First-principles data

According to r²SCAN, Zn5CdS2Se4 (R3) has a density of 5.020 g cm⁻³, a nearest-neighbor distance averaged over all atoms of 2.405 angstrom, an a-axis length of 6.903 angstrom, a unit-cell edge length c of 19.70 angstrom, a mean Cd–neighbor distance (4 nearest neighbors) of 2.585 angstrom and a mean Zn–neighbor distance (4 nearest neighbors) of 2.425 angstrom.
According to PBE, Al12SbP3As8 (Cm) has a density of 3.377 g cm⁻³, a nearest-neighbor distance averaged over all atoms of 2.440 angstrom, an a-axis length of 13.40 angstrom, a unit cell dimension b of 12.13 angstrom, a unit-cell edge length c of 6.992 angstrom and a lattice angle β of the conventional cell of 100.1 °.
According to PBEsol, ilmenite-type KSbO3 has a density of 4.483 g cm⁻³, a nearest-neighbor distance averaged over all atoms of 2.125 angstrom, an a-axis length of 5.419 angstrom, a unit-cell edge length c of 18.25 angstrom and a mean K–neighbor distance (6 nearest neighbors) of 2.728 angstrom. Measurements on it find a = 5.361, c = 18.211 Å (diffraction).
According to PBEsol, ordered In0.625Ga0.375P0.5Sb0.5 (Pm) has a density of 5.235 g cm⁻³, a nearest-neighbor distance averaged over all atoms of 2.545 angstrom, an a-axis length of 7.414 angstrom, a unit cell dimension b of 4.264 angstrom, a unit-cell edge length c of 14.20 angstrom and a lattice angle β of the conventional cell of 99.81 °.
At the PBE level, tetragonal zircon BiVO4 (I4_1/amd) shows a density of 6.066 g cm⁻³, a nearest-neighbor distance averaged over all atoms of 1.845 angstrom, an a-axis length of 7.398 angstrom, a unit-cell edge length c of 6.481 angstrom and a mean Bi–neighbor distance (8 nearest neighbors) of 2.472 angstrom. Experimentally, it has a density of 6.25 g/cm³ (dreyerite, X-ray) and a = 7.303 Å (dreyerite, zircon type, single crystal, X-ray diffraction).
At the PBE level, NaSrPbLaTi4O12 (P-42m) shows a density of 5.766 g cm⁻³, a nearest-neighbor distance averaged over all atoms of 2.096 angstrom, an a-axis length of 5.531 angstrom, a unit-cell edge length c of 7.910 angstrom, a mean Sr–neighbor distance (12 nearest neighbors) of 2.817 angstrom and a mean Pb–neighbor distance (12 nearest neighbors) of 2.790 angstrom.
At the PBEsol level, the Ba-Sr-Hg compound BaSr2Hg3 (P-3m1) shows a density of 8.020 g cm⁻³, a nearest-neighbor distance averaged over all atoms of 3.401 angstrom, an a-axis length of 5.630 angstrom, a unit-cell edge length c of 6.898 angstrom, a mean Sr–neighbor distance (8 nearest neighbors) of 3.441 angstrom and a mean Ba–neighbor distance (8 nearest neighbors) of 3.462 angstrom.
According to PBE, ordered Ge1.5Sn1.5N4 (Pm) has a density of 5.484 g cm⁻³, a nearest-neighbor distance averaged over all atoms of 1.910 angstrom, an a-axis length of 8.490 angstrom, a unit cell dimension b of 3.283 angstrom, a unit-cell edge length c of 8.536 angstrom and a lattice angle β of the conventional cell of 119.2 °.
According to PBEsol, ordered Al0.5In0.5 (P4/mmm) has a density of 5.556 g cm⁻³, a mean In–neighbor distance (12 nearest neighbors) of 3.111 angstrom and a mean Al–neighbor distance (12 nearest neighbors) of 3.111 angstrom.
At the PBE level, Pb3Cd3Se2STe3 (Cm) shows a density of 7.376 g cm⁻³, a nearest-neighbor distance averaged over all atoms of 2.947 angstrom, an a-axis length of 7.507 angstrom, a unit cell dimension b of 12.99 angstrom, a unit-cell edge length c of 7.508 angstrom and a lattice angle β of the conventional cell of 109.6 °.
According to LDA, ZrSnHf2Si2O12 (C2) has a density of 3.778 g cm⁻³, a nearest-neighbor distance averaged over all atoms of 1.753 angstrom, an a-axis length of 11.22 angstrom, a unit cell dimension b of 12.64 angstrom, a unit-cell edge length c of 5.904 angstrom and a lattice angle β of the conventional cell of 121.2 °.
At the PBE level, Si3Ge3N8 (Pm) shows a density of 4.221 g cm⁻³, a nearest-neighbor distance averaged over all atoms of 1.772 angstrom, an a-axis length of 7.872 angstrom, a unit cell dimension b of 3.017 angstrom, a unit-cell edge length c of 7.901 angstrom and a lattice angle β of the conventional cell of 119.7 °.